Computed values

| formula | space group | system | expt. | theory | remark | calculated bandgap [eV] |
|---|---|---|---|---|---|---|
| Fe3Ge2RuZn2 | I4mm, no. 107 | - | - | DFT (LDA) | - | 0.00 |
| MgZnO2 | C2/m | (010) surface, 4.5 Å film | Mg0.5Zn0.5O (alloy): band gap = 4.5 eV (film, metastable solid solution) | DFT (PBEsol) | - | 0.18 |
| WZ indium monoarsenide(10-10) slab | - | 7.4 Å thick film | InAs (wurtzite, P63mc): band gap = 0.44 eV (nanostructure, 300 K, polarized photocurrent spectroscopy) | DFT (PBEsol) | - | 0.80 |
| C40 tungsten silicide(0001) slab | - | 8.9 Å thick film | WSi2 (hexagonal, P6222): band gap = 0.4 eV (film, thermal gap from intrinsic region above 800 K, metastable phase, sheet resistivity vs temperature) | PW91 | - | 0.00 |
| AlGaF6 | R-3 | - | - | PBE0@PBE | - | 8.88 |
| rocksalt indium mononitride | Fm-3m, no. 225 | - | InN (phase not stated): band gap = 0.7 eV (approximate, revised value) | DFT (r2SCAN) | - | 0.42 |
| ordered BiSbS1.5Te1.5(010) slab | Cm, no. 8 | 6.2 Å thick film | - | DFT (PBEsol) | doubtful: the cell's symmetry or starting geometry may have kept it from a lower structure | 0.31 |
| tribarium silicate | I4/mcm, no. 140 | - | - | PBE0 | - | 5.70 |
| zincblende zinc monoxide(110) slab | - | 9.7 Å thick film | bulk ZnO (zinc blende, F-43m): band gap = 3.27 eV | HSE06@PBE | - | 2.78 |
| CSi6Sn(11-20) slab | R3m, no. 160 | 11.3 Å thick film | - | DFT (PBEsol) | - | 0.00 |
| PbGeO2 | Pc | sheet, 1 layer | - | HSE06@PBE | - | 3.27 |
| Fe2O3Sr(100) slab | Cmmm, no. 65 | 3.8 Å thick film | - | revPBE | - | 0.00 |
| Br2Cl3Cs3IRb3(010) slab | Cmm2, no. 35 | 8.7 Å thick film | - | DFT (PBEsol) | - | 3.86 |
| alpha-cristobalite GeO2 | P41212 | (100) surface, 7.5 Å film | bulk GeO2 (rutile, P42/mnm): band gap = 4.68 eV (10 K, optical absorption) | DFT (PBE) | - | 2.14 |
| CuNb(10-10) slab | P63/mmc, no. 194 | 13.8 Å thick film | - | DFT (PBEsol) | - | 0.00 |
| Ag3In(100) slab | I4/mmm, no. 139 | 6.3 Å thick film | - | PBE+D4 | - | 0.00 |
| Ga4P3As | Amm2 | - | GaP0.75As0.25 (alloy, F-43m): band gap = 2.12 eV (300 K, indirect, single-crystal epitaxial film, optical measurement) | GW (G₀W₀@PBE) | - | 1.93 |
| AuAlAsBr | Cc | (010) surface, 22.8 Å film | - | HSE06@PBE | - | 2.27 |
| CoCu2Ti | P4mm, no. 99 | - | - | DFT (r2SCAN) | - | 0.00 |
| CuPt-ordered Al0.5Ga0.5As(11-20) slab | - | 6.1 Å thick film | - | HSE06@PBE | - | 0.94 |
| CaNb2O8Zr | C2, no. 5 | - | - | HSE06@PBE | - | 5.15 |
| Cd2S2SeZn(11-20) slab | P3m1, no. 156 | 8.3 Å thick film | - | HSE06@PBE | - | 2.57 |
| C4Nb3Zr | R-3m, no. 166 | - | - | DFT (PBE) | - | 0.00 |
| ordered Sn0.5Ge0.5O2 | P-421m, no. 113 | - | - | DFT (LDA) | - | 0.40 |